DFT results

Task: estimate the PBEsol result for high-pressure clinoenstatite (MgSiO3) (+1% biaxial strain in the (100) plane).
Answer: calculated bandgap energy 4.48 eV
Measurements on unstrained MgSiO3 (enstatite, Pbca) find a band gap of 8.8 eV (300 K, normal-incidence specular reflectance).

Task: estimate the HSE06 result for Co1 Ni2 Ta1 in P4/mmm.
Answer: lowest zone-center optical phonon frequency (negative if imaginary) 147.5 cm^-1

Q: What does LAK give for As2 Ca3 Hg3 Sb1 in P-62m (remark: doubtful: it includes the strain energy of another functional's geometry)?
A: The formation enthalpy is -0.43 eV atom⁻¹.

Task: estimate the HSE06 result for Ga6PAs5 in C2.
Answer: effective mass of electrons 0.07 mₑ

Task: estimate the HSE06 result for Pb4CdSe2Te3 in R3m.
Answer: calculated direct gap E_g,dir 1.312 eV and harmonic average of the effective mass of holes over crystal directions 0.566 mₑ

Q: What does r2SCAN give for As1 Sb1 Y1 in P4/nmm?
A: The calculated bandgap energy is 0.00 eV.

Task: estimate the r2SCAN result for Ge1 Li2 Mg1 Te4 in I-4.
Answer: volume 31.4 A^3/atom

Task: estimate the PET-OMAD-S (machine-learned potential) result for ZnPb3S4 in R-3m.
Answer: volume 22.9 A^3/atom

Task: estimate the SG4 result for O6 Pb3 Sc2 in I4/mmm.
Answer: calculated bandgap energy 1.28 eV

Q: What does MS-PBEl give for Ba2 Bi1 S8 Sb3 in Cm?
A: The harmonic average of the effective mass of holes over crystal directions is 0.993 mₑ.

Q: What does PBEsol give for L21 MnCo2Si (-1% biaxial strain in the (111) plane)?
A: The calculated bandgap energy is 0.00 eV.
Experiment gives unstrained MnCo2Si (full-Heusler, Fm-3m) a band gap of 0 eV (metallic, no gap).

Q: What does PET-OMat-S (machine-learned potential) give for Cu2 O2 Sr1 in I41/amd (+1% biaxial strain in the (001) plane)?
A: The volume is 15.2 A^3/atom.

Q: What does vdW-DF3-opt1 give for Br1 C5 Cl2 I2 N1 in P21/c?
A: The calculated bandgap energy is 2.38 eV.

Task: estimate the HSE06 result for C1 La2 N1 Ni4 Sb2 in C2/m (-1.5% uniaxial strain along [010]).
Answer: DOS within ~0.2 eV of E_F 0.402 states/eV per atom, E(ε) − E(0) 1.416 meV atom⁻¹ and uniaxial stress σ (positive in tension) -1.782 GPa

Q: What does r2SCAN give for CoAg2Cu2Al5 in Cm?
A: The DOS within ~0.2 eV of E_F is 0.281 states/eV per atom.

Q: What does LDA give for Al6 Co3 Ni2 Rh1 in I4/mmm?
A: The DOS within ~0.4 eV of E_F is 0.549 states/eV per atom and the maximum local spin moment is 0.001 Bohr magnetons.

Task: estimate the r2SCAN+SOC result for Cd1 Cu2 Te4 Zr1 in Aem2.
Answer: calculated bandgap energy 0.00 eV

Q: What does HSE06 give for C4 Ta1 Ti2 V3 in P-3m1 (at 4 GPa)?
A: The DOS within ~0.2 eV of E_F is 0.312 states/eV per atom, the spin polarisation in the vicinity of the Fermi level is 15.95 % and the maximum local spin moment is 0.985 Bohr magnetons.

Task: estimate the r2SCAN+rVV10 result for C10H14FeN4O12 in P-1 (at 8 GPa) (remark: doubtful: two programs disagree under rVV10).
Answer: a-axis length 4.755 Å, cell length b 7.056 Å, lattice parameter c 8.991 Å, smallest first-neighbour distance of iron 1.985 Å and largest Fe–ligand distance in the first coordination shell 2.082 Å
Experimentally, C10H14FeN4O12 (P-1) has a = 5.036, b = 9.626, c = 8.128 Å (292 K, X-ray diffraction, on the paper's own axes).

Q: What does r2SCAN give for O5 Ta2 in C2/m (-1.5% biaxial strain in the (010) plane)?
A: The effective mass of electrons is 0.72 mₑ.

Q: What does r2SCAN+D3(BJ) give for C12H32N2Se9 in C2?
A: The formation enthalpy is -0.09 eV atom⁻¹.

Task: estimate the GW (G₀W₀@r2SCAN) result for Ba1 Mg2 O7 Si2 in C2/c (+1% uniaxial strain along [100]).
Answer: calculated direct gap E_g,dir 7.336 eV

Q: What does MACE-MPA-0 (machine-learned potential) give for Ga1 Gd1 Rh1 in P-62m (remark: without LO-TO splitting)?
A: The top zone-centre optical mode is 172 cm^-1.

Q: What does PET-OMAD-S (machine-learned potential) give for As3 Cu1 Sn2 in Cc (+4.5% shear strain between [100] and [010])?
A: The E(ε) − E(0) is 4.115 meV atom⁻¹ and the shear stress σ_s is 1.162 GPa.